DFT (r2SCAN) predicts that CoNiAgAl3 (P4mm) has a density of 6.471 g/cm³ and a mean distance to the nearest neighbour of 2.514 Å.

r²SCAN+D3(BJ) gives C$_{14}$H$_{14}$N$_{4}$S$_{4}$ (#2) a density of 1.561 g/cm³, a mean distance to the nearest neighbour of 1.200 Å, a lattice constant a of 4.926 Å, a lattice constant b of 9.138 Å, a lattice constant c of 9.266 Å and a mean distance from the S site to its first shell of neighbours of 1.688 Å.

As measured, As2Se5 (amorphous, glass) has a density of 4.53 g/cm³. rev-vdW-DF2 predicts that As$_{2}$Se$_{5}$ (#12) has a density of 5.138 g/cm³, a mean distance to the nearest neighbour of 2.504 Å, a lattice constant a of 12.89 Å, a lattice constant b of 3.690 Å, a lattice constant c of 8.172 Å and a β of the conventional cell of 115.1 °.

DFT (r2SCAN) predicts that HfV$_{3}$Al$_{2}$C$_{2}$ (#156) has a density of 6.556 g/cm³, a mean distance to the nearest neighbour of 2.231 Å, a lattice constant a of 2.981 Å, a lattice constant c of 13.47 Å and a mean distance from the Al site to its 12 nearest neighbours of 2.890 Å.

When NbPtGe (Pnma) is measured, a = 6.447, b = 3.927, c = 7.502 Å (powder XRD, on the paper's own axes). DFT (r2SCAN) predicts that NbPtGe (#62) has a density of 12.45 g/cm³, a mean distance to the nearest neighbour of 2.526 Å, a lattice constant a of 6.521 Å, a lattice constant b of 3.905 Å, a lattice constant c of 7.553 Å and a mean distance from the Nb site to its 13 nearest neighbours of 2.954 Å.

hybrid DFT (HSE06) predicts that BaCdSn$_{2}$O$_{6}$ (#155) has a density of 7.317 g/cm³, a mean distance to the nearest neighbour of 2.135 Å, a lattice constant a of 5.691 Å, a lattice constant c of 14.16 Å and a mean distance from the Cd site to its 3 nearest neighbours of 2.287 Å.

Experimentally, LuF3 (Pnma) has a density of 8.44 g/cm³. hybrid DFT (HSE06) predicts that LuF$_{3}$ (#194) has a density of 8.599 g/cm³, a mean distance to the nearest neighbour of 2.233 Å, a lattice constant a of 3.886 Å, a lattice constant c of 6.851 Å and a mean distance from the Lu site to its 11 nearest neighbours of 2.404 Å.

DFT-PBEsol predicts that Gd$_{6}$Cu$_{2}$ZnAg$_{3}$ (#107) has a density of 9.071 g/cm³, a mean distance to the nearest neighbour of 3.044 Å, a lattice constant a of 4.988 Å, a lattice constant c of 21.48 Å and a mean distance from the Gd site to its first shell of neighbours of 3.222 Å.

DFT (r2SCAN) predicts that YZn3Al2 (Cmmm) has a density of 5.402 g/cm³, a mean distance to the nearest neighbour of 2.663 Å, a lattice constant a of 5.476 Å, a lattice constant b of 9.200 Å, a lattice constant c of 4.137 Å and a mean distance from the Zn site to its first shell of neighbours of 2.793 Å.

DFT (r2SCAN) gives AuSnSb (#216) a density of 9.278 g/cm³, a mean distance to the nearest neighbour of 2.941 Å, a lattice constant a of 6.791 Å and a shortest distance from Au to another atom of 2.941 Å.

DFT (r2SCAN) predicts that ZrPtGa (#189) has a density of 11.19 g/cm³, a mean distance to the nearest neighbour of 2.692 Å, a lattice constant a of 7.126 Å, a lattice constant c of 3.603 Å and a mean distance from the Pt site to its first shell of neighbours of 2.731 Å.

DFT-PBEsol gives La3Li3Bi4 (I-43d) a density of 8.245 g/cm³, a mean distance to the nearest neighbour of 2.885 Å, a lattice constant a of 10.09 Å and a mean distance from the Li site to its 8 nearest neighbours of 2.943 Å.

DFT (r2SCAN) predicts that Nb$_{4}$Mo$_{2}$C$_{3}$ (#156) has a density of 8.169 g/cm³, a mean distance to the nearest neighbour of 2.160 Å, a lattice constant a of 3.112 Å, a lattice constant c of 14.53 Å and a mean distance from the Nb site to its 3 nearest neighbours of 2.186 Å.

DFT (r2SCAN) predicts that MgCdS2 (P-3m1) has a density of 4.351 g/cm³, a mean distance to the nearest neighbour of 2.665 Å, a lattice constant a of 3.739 Å, a lattice constant c of 18.99 Å and a mean distance from the S site to its 6 nearest neighbours of 2.677 Å.

DFT (r2SCAN) predicts that ordered ZrSe$_{0.5}$S$_{0.5}$ (#164) has a density of 6.473 g/cm³, a mean distance to the nearest neighbour of 2.692 Å, a lattice constant a of 3.461 Å, a lattice constant c of 29.02 Å and a mean distance from the Zr site to its 6 nearest neighbours of 2.699 Å.

DFT (r2SCAN) gives TaRh$_{6}$Au$_{2}$ (#71) a density of 14.75 g/cm³, a mean distance to the nearest neighbour of 2.699 Å, a lattice constant a of 3.864 Å, a lattice constant b of 8.332 Å, a lattice constant c of 8.339 Å and a mean distance from the Ta site to its 12 nearest neighbours of 2.719 Å.

DFT (r2SCAN) gives W$_{5}$S$_{8}$ (#12) a density of 8.693 g/cm³, a mean distance to the nearest neighbour of 2.391 Å, a lattice constant a of 11.35 Å, a lattice constant b of 6.874 Å, a lattice constant c of 7.999 Å and a β of the conventional cell of 134.0 °.

DFT-PBEsol predicts that Ag2SbAlSe4 (Ama2) has a density of 5.273 g/cm³, a mean distance to the nearest neighbour of 2.477 Å, a lattice constant a of 8.702 Å, a lattice constant b of 8.289 Å, a lattice constant c of 11.88 Å and a mean distance from the Al site to its 4 nearest neighbours of 2.415 Å.

Experimentally, LiInSe2 (I-42d) has a = 5.807, c = 11.81 Å (powder). Experimentally, LiInSe2 (orthorhombic, Pna21) has a density of 4.47 g/cm³. DFT-PBEsol gives chalcopyrite LiInSe$_{2}$ a density of 4.479 g/cm³, a mean distance to the nearest neighbour of 2.551 Å, a lattice constant a of 5.964 Å, a lattice constant c of 11.66 Å and a mean distance from the In site to its 4 nearest neighbours of 2.589 Å.

DFT-PBEsol predicts that Co$_{2}$PdMn$_{4}$ (#107) (remark: not the ground state; doubtful) has a density of 9.616 g/cm³, a mean distance to the nearest neighbour of 2.428 Å, a lattice constant a of 2.501 Å, a lattice constant c of 24.52 Å and a mean distance from the Mn site to its 12 nearest neighbours of 2.473 Å.

DFT (r2SCAN) gives Au2Ag3 (R-3m) a density of 13.71 g/cm³, a mean distance to the nearest neighbour of 2.891 Å, a lattice constant a of 2.915 Å, a lattice constant c of 35.45 Å and a mean distance from the Au site to its 12 nearest neighbours of 2.911 Å.

DFT (r2SCAN) predicts that Sn4CSi3 (Amm2) has a density of 4.881 g/cm³, a mean distance to the nearest neighbour of 2.322 Å, a lattice constant a of 4.070 Å, a lattice constant b of 8.229 Å, a lattice constant c of 11.60 Å and a mean distance from the C site to its 4 nearest neighbours of 2.316 Å.

Measurements on Li10SnP2S12 (tetragonal, P42/nmc) find a density of 2.183 g/cm³ (100 K, calculated from X-ray cell). hybrid DFT (HSE06) gives Li$_{10}$SnP$_{2}$S$_{12}$ (#105) a density of 2.124 g/cm³, a mean distance to the nearest neighbour of 2.274 Å, a lattice constant a of 8.802 Å, a lattice constant c of 12.81 Å and a mean distance from the Sn site to its 4 nearest neighbours of 2.384 Å.

DFT (r2SCAN) predicts that CdSnN$_{2}$ (#122) has a density of 6.855 g/cm³, a mean distance to the nearest neighbour of 2.122 Å, a lattice constant a of 5.090 Å, a lattice constant c of 9.691 Å and a mean distance from the Cd site to its 4 nearest neighbours of 2.278 Å.

hybrid DFT (HSE06) predicts that Cd$_{2}$Zn$_{2}$TeS$_{3}$ (#8) has a density of 4.852 g/cm³, a mean distance to the nearest neighbour of 2.430 Å, a lattice constant a of 13.66 Å, a lattice constant b of 4.129 Å, a lattice constant c of 7.140 Å and a β of the conventional cell of 100.2 °.

DFT (r2SCAN) predicts that SrLi$_{2}$Au$_{2}$Al$_{2}$ (#166) has a density of 6.191 g/cm³, a mean distance to the nearest neighbour of 2.754 Å, a lattice constant a of 4.419 Å, a lattice constant c of 26.14 Å and a mean distance from the Li site to its 10 nearest neighbours of 2.894 Å.

rVV10 predicts that AlGa3Sn4S4 (Pm) (at 1.5 GPa) (remark: doubtful: the cells may differ in a second way, such as a distortion that only some of them made, so their differences needn't come from the stated change) has a density of 4.742 g/cm³, a mean distance to the nearest neighbour of 2.462 Å, a shortest distance from Sn to its first shell of neighbours of 2.733 Å, a longest distance from Sn to its first shell of neighbours of 2.765 Å and a change in volume of -4.784 %.

hybrid DFT (HSE06) predicts that Sr$_{2}$Ge$_{3}$Se$_{8}$ (#12) has a density of 4.871 g/cm³, a mean distance to the nearest neighbour of 2.606 Å, a lattice constant a of 14.83 Å, a lattice constant b of 7.597 Å, a lattice constant c of 6.525 Å and a β of the conventional cell of 108.1 °.

DFT-PBEsol gives LuRu$_{2}$BP (#63) a density of 9.699 g/cm³, a mean distance to the nearest neighbour of 2.148 Å, a lattice constant a of 3.748 Å, a lattice constant b of 10.99 Å, a lattice constant c of 6.961 Å and a mean distance from the Lu site to its 4 nearest neighbours of 2.607 Å.

DFT (r2SCAN) predicts that ordered Cd$_{0.5}$Zn$_{2.5}$Ga$_{2}$ (#166) has a density of 7.210 g/cm³, a mean distance to the nearest neighbour of 2.686 Å, a lattice constant a of 3.051 Å, a lattice constant c of 61.56 Å and a mean distance from the Cd site to its 12 nearest neighbours of 2.947 Å.

As measured, TaN (phase not stated) has a density of 13.8 g/cm³ (given as specific gravity). DFT (r2SCAN) predicts that TaN (P63mc) has a density of 12.45 g/cm³, a mean distance to the nearest neighbour of 1.966 Å, a lattice constant a of 3.138 Å, a lattice constant c of 6.097 Å and a shortest distance from Ta to another atom of 1.966 Å.

DFT (r2SCAN) predicts that Sb$_{2}$S$_{2}$Se (#71) has a density of 4.737 g/cm³, a mean distance to the nearest neighbour of 2.756 Å, a lattice constant a of 3.983 Å, a lattice constant b of 5.450 Å, a lattice constant c of 12.49 Å and a mean distance from the Sb site to its 6 nearest neighbours of 2.774 Å.